Simulation summary

ZnIn4SnN6 (Cm) was studied in SevenNet-0 (machine-learned potential), where its lowest zone-center optical phonon frequency (negative if imaginary) equals 83.51 cm^-1.

Ba2TiSnO6 (#123) (same cell size and shape as Sr2TiSnO6) was studied in DFT-PBE, where its Voigt–Reuss–Hill shear modulus equals 114.6 GPa, its Hill-averaged Young's modulus equals 287.2 GPa, its C11 equals 342.0 GPa, its C12 equals 117.4 GPa and its C13 equals 119.5 GPa.

BaYFe4O7 (P1) was studied in DFT-r2SCAN, where its net magnetic moment μ equals 0.07 μB/atom.

SnSi2 (#225) was studied in SCAN (remark: doubtful: it includes the strain energy of another functional's geometry), where its energy relative to the Imm2 phase equals 757.1 meV atom⁻¹.

Within DFT-PBEsol, Cd2WMoO8 (#3) is found to have a unit cell dimension a of 5.025 angstrom, a b-axis length of 5.884 angstrom, a lattice parameter c of 5.043 angstrom, a crystal density of 7.046 g/cm3, an average nearest-neighbor distance of 1.896 angstrom and a β (conventional cell) of 91.08 °.

CdAl4 (#166) (+2% [11-20] uniaxial strain) was studied in DFT-r2SCAN (remark: doubtful), where its electronic density of states near the Fermi level (within about 0.2 eV) equals 0.399 states/eV per atom.

rhombohedral perovskite potassium niobium oxide (+2% biaxial strain parallel to (0001), zero out-of-plane strain) was studied in DFT-PBEsol, where its strain energy Es equals 10.46 meV atom⁻¹ and its average in-plane normal stress (+ tensile, − compressive) equals 6.140 GPa.

KYCuO3 (#44) was studied in SevenNet-0 (machine-learned potential) (remark: without LO-TO splitting), where its ω_max(Γ) equals 550 cm^-1.

Within MACE-MPA-0 (machine-learned potential), LiCu3O8 (#38) is found to have an atomic volume of 11.4 Å³ per atom.

ordered Mg0.5Zn0.5O (#166) (+4.5% [0001] uniaxial strain) was studied in GW (G0W0@PBEsol), where its calculated E_gap equals 3.82 eV. In experiments on Mg0.5Zn0.5O (alloy, P63mc), the band gap is 4.5 eV (film).

Within GFN1-xTB (tight binding), NbRu3O8 (#148) (-3.6% [1-100] uniaxial strain) is found to have a strain energy Es of 4.956 meV atom⁻¹ and an applied uniaxial stress (σ > 0 for tension) of -5.335 GPa.

Within DFT-r2SCAN, TiSiC2 (#156) is found to have a C13 of 106.5 GPa, a C33 of 376.8 GPa, a C44 of 53.91 GPa, a Poisson's ratio (Voigt–Reuss–Hill average) of 0.298, a vL (polycrystal) of 9.399 km s⁻¹ and a transverse wave speed cT in a polycrystalline solid of 5.040 km s⁻¹.

Within DFT-PBE, LiInF4 (#166) is found to have an atomic volume of 12.2 Å³ per atom. When LiInF4 (Pbcn) is measured, the volume is 11.54 Å³/atom (diffraction).

Ti3W2Al11 (#99) was studied in PET-MAD-S 1.6 (machine-learned potential), where its Voigt–Reuss–Hill shear modulus equals 57.40 GPa, its Hill-averaged Young's modulus equals 148.1 GPa, its C11 equals 154.1 GPa, its C12 equals 129.6 GPa, its C13 equals 68.67 GPa and its C33 equals 217.5 GPa.

CdHg4S4Te (#160) was studied in MACE-MPA-0 (machine-learned potential), where its formation energy from the elements equals -0.22 eV per atom.

Within MS2, Ga3As2Sb (#156) (sheared by +4.5% between the [11-20] and [1-100] axes) is found to have a strain energy Es of 5.951 meV atom⁻¹ and a τ of 1.799 GPa.

Within PET-OMat-S (machine-learned potential), a free-standing 2D crystal of SnCdSSe (ε_biax = +0.8% in plane) is found to have a lowest zone-center optical phonon frequency (negative if imaginary) of 64.99 cm^-1.

smithsonite (ZnCO3) (R-3c) (on the lattice of NiCO3) was studied in DFT-PBEsol, where its electron effective mass m* equals 0.72 m0.

Within PET-OMat-S (machine-learned potential), a free-standing 2D crystal of molybdenum diselenide (MoSe2) (uniaxial strain of -1.2% in the sheet plane, transverse to the shortest primitive vector) is found to have a lowest zone-center optical phonon frequency (negative if imaginary) of 162.0 cm^-1.

Within MACE-MPA-0 (machine-learned potential), In6GaSbAs6 (#160) (pressurized to 0.5 GPa) is found to have an atomic volume of 29.4 Å³ per atom.

Within DFT-PBE, ordered In0.25Al0.75Sb (#25) (-2.25% biaxial strain parallel to (100), zero out-of-plane strain) (remark: doubtful) is found to have a static dielectric constant κ of 14.7.

BaSrPt2O6 (#187) (pressurized to 7.5 GPa) was studied in WC, where its calculated minimum vertical band gap equals 1.997 eV.

Within DFT (LDA), O3-NaTiO2 (#166) (same cell size and shape as CuTiO2) is found to have an electronic density of states near the Fermi level (within about 0.2 eV) of 0.599 states/eV per atom and an average Fermi velocity of 2.511 10⁵ m/s.

Within MACE-MPA-0 (machine-learned potential), CdInAlO4 (#160) is found to have a C44 of 30.20 GPa, a Poisson's ratio (Voigt–Reuss–Hill average) of 0.366, a vL (polycrystal) of 5.796 km s⁻¹, a transverse wave speed cT in a polycrystalline solid of 2.661 km s⁻¹ and a ΘD (elastic) of 382.7 K.